[PBE] GeSiO4 (space group Cmmm), +1.6% uniaxial strain along [100]: m_h* (harmonic average over directions) = 1.317 m_e
[WC] PbZrO3 (space group Pm-3m), at 5 GPa (remark: doubtful): m_h* (harmonic average over directions) = 0.450 m_e
[HSE06@PBE] Cd2ZnSeTe2 (space group P3m1), -0.75% biaxial strain in the (0001) plane: theoretical band gap E_g = 1.12 eV
[PET-MAD-S 1.6 (machine-learned potential)] HfTiVN3 (space group P3m1): cell volume per atom = 10.0 Å³/atom
[vdW-DF-cx] TiTaRu2Si4 (space group P2/m): D(E) averaged from about 0.2 eV below to about 0.2 eV above E_F = 0.521 states/eV per atom
[PBE] HfZr (space group P-6m2), +3% biaxial strain in the (0001) plane, other dimensions held (remark: without LO-TO splitting): highest Γ-point phonon frequency = 116 cm⁻¹
[PBE] SrPbTi2O6 (space group P4/mmm): cell volume per atom = 12.3 Å³/atom
[r2SCAN] Ga7AlN8 (space group P3m1): theoretical minimum direct band gap = 2.690 eV
[HSE06@PBE] Na3OCl (space group Pm-3m), +2% biaxial strain in the (111) plane, other dimensions held: theoretical minimum direct band gap = 3.520 eV
[PBE+D3(BJ)] SnPtS4 (space group P3m1): formation energy from the elements = -0.49 eV per atom
[PBE] Hf4ZnPbC2 (space group P-6m2): mass density = 12.05 g/cm^3, average nearest-neighbor distance = 2.478 Å, unit cell dimension a = 3.330 Å, c lattice constant = 14.51 Å, average nearest-neighbor distance at the 3-coordinate Hf site = 2.283 Å
[HSE06@PBE] MgZn5Se3Te3 (space group P3m1), +3.38% shear strain between [11-20] and [0001]: theoretical band gap E_g = 1.53 eV
[MACE-MPA-0 (machine-learned potential)] InGa2AlO6 (space group R3), R3 order with 50% unlike pairs: cell volume per atom = 10.4 Å³/atom
[PET-OMat-S (machine-learned potential)] PtCoNi2Si8 (space group P4mm): formation energy from the elements = -0.40 eV per atom
[PBEsol] NbMoCN (space group P3m1), +3% uniaxial strain along [1-100]: D(E) averaged from about 0.2 eV below to about 0.2 eV above E_F = 0.285 states/eV per atom, E_strain = 11.27 meV per atom, applied uniaxial stress (σ > 0 for tension) = 11.70 GPa
[PBEsol] MgZnO2 (space group P3m1), +3% biaxial strain in the (0001) plane: m_e* = 0.23 m_e
[AM05] Ta2WC3 (space group I4/mmm) (remark: doubtful: it includes the strain energy of another functional's geometry): formation energy from the elements = -0.35 eV per atom
[rev-vdW-DF2] Re4S3Te5 (space group P3m1): cell volume per atom = 22.0 Å³/atom
[PBE] HfZr2SiO8 (space group Pmm2): cell volume per atom = 11.0 Å³/atom
[PBEsol+D3(BJ)] simple cubic antimony (remark: doubtful): D(E) averaged from about 0.2 eV below to about 0.2 eV above E_F = 0.472 states/eV per atom
[HSE06@PBE] vacancy-ordered double perovskite cesium hexachloroplatinate, +0.75% biaxial strain in the (001) plane: theoretical band gap E_g = 3.41 eV [experimental value: unstrained Cs2PtCl6 (Fm-3m): optical gap 2.16 eV (powder)]
[SevenNet-l3i5 (machine-learned potential)] Au (space group I4/mmm): cell volume per atom = 18.5 Å³/atom [experimental value: Au (Fm-3m): volume 16.88 Å³/atom (293 K, diffraction)]
[PBEsol] MnWO4 (manganese tungstate) (space group Cmmm), spins ferromagnetic: formation energy from the elements = -1.96 eV per atom [experimental value: MnWO4 (monoclinic, P2/c): formation enthalpy -1305 kJ/mol, or -2.254 eV/atom (298 K)]
[PBE] La4FeSb9 (space group C2/m): formation energy from the elements = -0.71 eV per atom